First-principles data

Task: estimate the MACE-MPA-0 (machine-learned potential) result for YNiIn$_2$ (Cmcm).
Answer: modulus of rigidity (Hill average) 35.16 GPa, Young's modulus E in the Hill approximation 91.09 GPa, ν$_{VRH}$ 0.295, v$_L$ (polycrystal) 4.025 km/s, isotropic aggregate V$_S$ 2.170 km/s and Θ$_D$ (elastic) 261.5 K

Task: estimate the hybrid DFT (HSE06) result for BaO$_3$(010) surface (Aea2) (10.7 Å film).
Answer: ionization potential 5.2 eV

Task: estimate the hybrid DFT (HSE06) result for a Ta-for-Sn substitution (Ta$_\text{Sn}$) in ilmenite-type ZnSnO$_3$ (7.14% Ta).
Answer: calculated largest spacing between adjacent energy levels near the Fermi level 3.338 eV and calculated electronic gap between occupied and empty levels 0.000 eV
Experiment gives undoped ZnSnO3 (R-3) an optical gap of 3.7 eV (at an unstated temperature, by optical absorption).

Task: estimate the DSH result for CuAlTe$_2$ (I$\bar{4}$2d).
Answer: calculated largest spacing between adjacent energy levels near the Fermi level 2.617 eV and calculated electronic gap between occupied and empty levels 2.617 eV
When CuAlTe2 (I-42d) is measured, the band gap is 2.06 eV (chalcopyrite, 300 K).

Q: What does HSE12 give for a Si-for-Ga substitution (Si$_\text{Ga}$) in Zr$_6$AuGa (Pm$\bar{3}$) (1 in 4)?
A: The density of electronic states g(E) within roughly 0.4 eV on either side of the Fermi level is 0.611 states/eV per atom.

Task: estimate the vdW-DF-cx result for a (100)-cut slab of Pt$_5$Ag$_6$ (about 9 Å thick ({211} on the underlying cubic axes), with Ni for the outermost Pt).
Answer: density of electronic states g(E) within roughly 0.2 eV on either side of the Fermi level 1.038 states/eV per atom, spin polarization near the Fermi level -52.09 % and largest local magnetic moment (spin contribution) 0.596 μB

Task: estimate the DFT (PBEsol) result for Pt4Pd4Bi (I4/mmm).
Answer: volume 16 Å^3/atom

Q: What does PET-MAD-S 1.6 (machine-learned potential) give for Cu$_2$HgGeS$_3$Te (Cm)?
A: The volume is 22 Å^3/atom.

Q: What does PBEsol+D3(BJ) give for Li$_2$AgPSe$_4$ (I$\bar{4}$2m)?
A: The harmonic mean of the directional hole effective masses is 0.889 m0, the maximum phonon frequency at Γ (simulation cell) is 431.4 cm⁻¹ and the median photon energy of the optical transitions is 4.389 eV.

Task: estimate the PET-MAD-S 1.6 (machine-learned potential) result for Sc2Ag2Cr3WO16 (P-4m2).
Answer: maximum phonon frequency at Γ (simulation cell) 976.0 cm⁻¹ and energy of mixing ΔE$_{mix}$ (reference states: ScAgCr$_2$O$_8$ and ScAgW$_2$O$_8$, both in space group I$\bar{4}$m2) -14.41 meV per atom

Q: What does r2SCAN+rVV10 give for V$_7$W$_2$Mo$_2$ (C2/m)?
A: The density of electronic states g(E) within roughly 0.4 eV on either side of the Fermi level is 1.079 states/eV per atom.

Q: What does DFT (LDA) give for MoCoNi$_2$Si$_5$(100) surface (I$\bar{4}$m2) (5.6 Å film)?
A: The WF is 4.9 eV.

Q: What does PET-OMat-S (machine-learned potential) give for an Er dopant on a Sn site in chalcopyrite ZnSnP₂ (1 in 8)?
A: The substitution energy E$_{sub}$ is -1.0 eV.

Task: estimate the AM05 result for a Ga-for-Si substitution (Ga$_\text{Si}$) (site 2 of 3) in beta′-Mg$_9$Si$_5$ (1 in 10) (remark: doubtful: it includes the strain energy of another functional's geometry).
Answer: substitution energy E$_{sub}$ 0.1 eV

Q: What does DFT (r2SCAN) give for the neutral H vacancy (V$_\text{H}$) (site 1 of 2) in BaH$_4$O$_2$Br$_2$ (C2/c) (36-atom cell)?
A: The cell spin magnetic moment is 1 μB and the largest local magnetic moment (spin contribution) is 0.288 μB.

Task: estimate the DFT (LDA) result for Y$_2$PbTe$_4$(001) surface (C2/m) (20.4 Å film) (remark: doubtful: it includes the strain energy of another functional's geometry).
Answer: surface energy γ 0.7 J m-2

Q: What does SOGGA give for Mo$_2$Co$_3$Si$_4$ (Imm2)?
A: The density of electronic states g(E) within roughly 0.2 eV on either side of the Fermi level is 0.790 states/eV per atom.

Task: estimate the r2SCAN+D3(BJ)-ATM result for BaGeAs$_2$(110) surface (I$\bar{4}$2d) (10.5 Å film).
Answer: calculated lowest direct bandgap 1.356 eV

Task: estimate the optB86b-vdW result for a sheet of Y2CI2 (P-3m1) (2 layers).
Answer: harmonic mean of the directional hole effective masses 0.345 m0

Task: estimate the MS1 result for Tl$_2$O$_2$ClBr (Pmm2) (remark: doubtful: it includes the strain energy of another functional's geometry).
Answer: ΔE$_f$ -0.6 eV per atom

Task: estimate the DFT (LDA) result for Mg$_5$HfAu$_6$ (C2/m).
Answer: density of electronic states g(E) within roughly 0.4 eV on either side of the Fermi level 0.373 states/eV per atom

Task: estimate the DFT (r2SCAN) result for BaW4O12 (Im-3m).
Answer: unit-cell parameter a 7.722 Å

Q: What does DFT (r2SCAN) give for the neutral C vacancy (V$_\text{C}$) in SnGe$_{14}$C (P3m1) (64-atom cell)?
A: The density of electronic states g(E) within roughly 0.4 eV on either side of the Fermi level is 0.107 states/eV per atom.

Q: What does WC give for the (100) surface of CdHg2S3 (Imm2) (10.4 Å film)?
A: The calculated lowest direct bandgap is 1.015 eV.